Simulation summary

We ran LMBJ on InAlS2Se (space group #36) ((010) in-plane biaxial strain of +1.5%) and found that its calculated smallest direct gap is 2.657 eV.
When TiNAt (space group #59) is calculated with B3PW91, the calculated smallest direct gap is 0.230 eV.
We ran LDA on AgAuSrO2 (space group #15) and found that its calculated smallest direct gap is 1.314 eV.
When boron subarsenide (B6As) is calculated with HSE06@PBE, the calculated smallest direct gap is 3.539 eV. Experiment gives B6As (R-3m) a smallest direct gap of 3.46 eV (film, room-temperature spectroscopic ellipsometry).
We ran HSE06@PBE on SnSi3O8 (space group #71) (-1.5% axial strain in the [100] direction) and found that its calculated smallest direct gap is 5.875 eV.
When Sb2Si3S9 (space group P63/m) (-2% biaxial strain in the (0001) plane) is calculated with r2SCAN+D3(BJ), the calculated smallest direct gap is 2.312 eV.
We ran r2SCAN on Cd3HfSe2Br6 (space group #14) and found that its calculated smallest direct gap is 2.705 eV.
When N3Cl (space group #36) (under an applied pressure of 1 GPa) is calculated with HSE06+D3, the calculated smallest direct gap is 3.787 eV.
We ran HSE06+D3(BJ) on N (space group P42/mnm) and found that its calculated smallest direct gap is 9.058 eV and its hole mass (harmonic mean over directions) is 4.271 m_e. Experimentally, N2 (Pa-3) has an optical gap of 8.5 eV (film, 6 K, VUV absorption).
We ran HSE12s on WSBr4 (space group #2) and found that its calculated smallest direct gap is 2.232 eV and its median energy of the optical transitions is 5.150 eV.
We ran M08-HX on SbAs3S4Te2 (space group #8) and found that its calculated smallest direct gap is 3.232 eV.
When AgNbWO6 (space group #113) is calculated with DD-r2SCANH, the calculated smallest direct gap is 4.134 eV and the median energy of the optical transitions is 7.868 eV.
We ran HSE06 on Li2HPS4 (space group #1) (-1% axial strain in the [100] direction) and found that its calculated smallest direct gap is 3.768 eV, its energy relative to the unstrained cell is 0.155 meV/atom and its uniaxial stress, positive in tension is -0.206 GPa.
We ran DD-r2SCANH on CI2Se4 (space group #33) and found that its calculated smallest direct gap is 2.574 eV.
We ran GW (G0W0 from PBE) on Sc4N2Te3 (space group #62) (-3% axial strain in the [100] direction) and found that its calculated smallest direct gap is 2.088 eV.
We ran HSE06 on HgMoO4 (space group P2/c) and found that its calculated smallest direct gap is 3.299 eV and its median energy of the optical transitions is 7.039 eV.